Calculated properties

K2Pb2BiSb (space group P3m1, no. 156) | HSE06 hybrid DFT | calculated Eg: 0.52 eV
Sr5Pt2Pb (space group I4/mcm, no. 140) | r2SCAN meta-GGA | formation energy per atom: -0.78 eV atom⁻¹
NaCuSiS3 (space group P21, no. 4) | r2SCAN+rVV10 | mean atomic volume: 20.1 Å3/atom
hexagonal MnAs | r2SCAN meta-GGA | largest atom-resolved magnetic moment: 3.73 μ_B | magnetic polarization J: 1.23 T | magnitude of the spin polarisation P at the Fermi energy: 7 % | lowest energy among non-FM spin configurations, referenced to FM: 75 meV per magnetic atom [experimental value: ordered moment 3.3 μB (for Mn, 4 K, neutron diffraction), saturation magnetisation 1.09 T (extrapolated to 0 K)]
Mn4FeIr (space group Cmmm, no. 65) | r2SCAN meta-GGA | largest atom-resolved magnetic moment: 3.70 μ_B | magnetic polarization J: 0.00 T | magnitude of the spin polarisation P at the Fermi energy: 0.0 % | lowest energy among non-FM spin configurations, referenced to FM: -309 meV per magnetic atom
CsTlPo (space group P-43m, no. 215) | GGA-PBE | calculated Eg: 1.21 eV
MgCdS2 (space group F-43m, no. 216) | HSE06 hybrid DFT | calculated min. direct gap: 3.00 eV
MgMn2Ti2O8 (space group P-1, no. 2) | GGA-PBE | mean atomic volume: 12.1 Å3/atom
MgTeO3·6H2O (space group R3, no. 146) | DD-r2SCANH with spin-orbit coupling | Eg^dir − Eg (DD-r2SCANH): 0.04 eV
CuVO2 (space group P63/mmc, no. 194) | a test of r2SCAN's magnetic order (no splitting calculated) | mean altermagnetic spin-splitting energy calculated with the HSE06 hybrid functional: 0.000 eV
Gd4C2SeF2 (space group R-3m, no. 166) | r2SCAN meta-GGA | mean atomic volume: 17.9 Å3/atom
LiBF4 (space group P1) | PBE0 | calculated Eg: 11.09 eV
UMo2N6 (space group Amm2, no. 38) | r2SCAN meta-GGA | calculated density: 7.08 g/cm^3 | cohesive energy per atom: 5.39 eV atom⁻¹ | total density of states (TDOS) at EF: 0.10 per eV per atom
cubic double perovskite Pb2CdWO6 | r2SCAN meta-GGA | mean atomic volume: 14.1 Å3/atom
Ca2Mg4Ta3N9 (space group P1) | r2SCAN meta-GGA | calculated density: 6.79 g/cm^3 | cohesive energy per atom: 5.64 eV atom⁻¹
demicheleite-(Br) (BiSBr) (space group Pnma, no. 62) | r2SCAN+D3 | formation energy per atom: -0.65 eV atom⁻¹ [experimental value: formation enthalpy -168 kJ/mol (give or take 0.02, at 298 K, from decomposition pressures)]